DFT results

Task: estimate the WC result for BaY2O4 (Fd-3m).
Answer: volume 17.4 Å³ per atom

Task: estimate the r²SCAN result for Al3As2Bi (Imm2).
Answer: volume 25.6 Å³ per atom

Task: estimate the TM result for ScSnTe (P4/nmm) (-1% biaxial strain in the (001) plane).
Answer: volume 24.0 Å³ per atom

Q: What does HSE06 give for BaSn3Pd (I4mm)?
A: The volume is 27.1 Å³ per atom.

Task: estimate the PBEsol result for ordered Ca2Sb0.5As0.5 (P4/mmm).
Answer: volume 30.0 Å³ per atom

Q: What does rev-vdW-DF2 give for CuGaSe2 (P3m1)?
A: The volume is 23.0 Å³ per atom.
When CuGaSe2 (I-42d) is measured, the volume is 21.76 Å³/atom (293 K, diffraction).

Q: What does PET-OMat-S (machine-learned potential) give for Au4BC (P4/mmm)?
A: The volume is 15.4 Å³ per atom.

Q: What does PBEsol give for chalcopyrite-type ZnSiP2 (uniaxially strained by -0.8% along [100])?
A: The volume is 18.7 Å³ per atom.

Q: What does MS2 give for TaPtTl (F-43m)?
A: The volume is 20.1 Å³ per atom.

Task: estimate the PBEsol result for Lu2Se3 (C2/m).
Answer: volume 26.0 Å³ per atom

Q: What does PET-OMAD-S (machine-learned potential) give for InAlO3 (P63/mmc)?
A: The volume is 10.9 Å³ per atom.

Task: estimate the r²SCAN result for Ba2MgInZn2Ga4 (C222) (biaxially strained by -0.5% in the (001) plane).
Answer: volume 23.5 Å³ per atom

Q: What does PET-OMAD-S (machine-learned potential) give for Ba3Hf2SnO9 (P-3m1)?
A: The volume is 14.2 Å³ per atom.

Q: What does Stillinger-Weber (force field) give for ordered Cd0.25Hg0.5Zn0.25Te (P-4m2) (biaxially strained by -1% in the (110) plane)?
A: The volume is 32.1 Å³ per atom.

Task: estimate the r²SCAN+rVV10 result for Sn3S5Te (P31m).
Answer: volume 25.0 Å³ per atom

Task: estimate the r²SCAN+D3(BJ) result for AuNO2F6 (P2/m) (at 1.5 GPa).
Answer: volume 12.1 Å³ per atom

Task: estimate the SCAN+rVV10 result for TlAlNP (Pmc21).
Answer: volume 17.9 Å³ per atom

Task: estimate the MS2 result for TaTi2Si3C6 (P3m1).
Answer: volume 11.9 Å³ per atom

Q: What does HSE06 give for ordered CuIn0.5Ga0.5Te2 (I-4) (biaxially strained by +1.5% in the (110) plane)?
A: The volume is 29.7 Å³ per atom.

Q: What does r²SCAN give for In7Zn2 (P-31m) (remark: doubtful: it relaxed to a cell whose proportions differ from the given one's by over 8%)?
A: The volume is 24.2 Å³ per atom.

Task: estimate the MACE-MPA-0 (machine-learned potential) result for SrCaYAgSe4 (P2/m) (biaxially strained by -0.8% in the (001) plane).
Answer: volume 26.6 Å³ per atom

Task: estimate the AM05 result for gamma-Nb4N3.
Answer: volume 11.6 Å³ per atom

Task: estimate the LDA result for ordered In0.8Ga0.2P0.2As0.8 (Imm2).
Answer: volume 25.9 Å³ per atom

Task: estimate the WC result for Ti2Nb2Ru (R-3m).
Answer: volume 16.1 Å³ per atom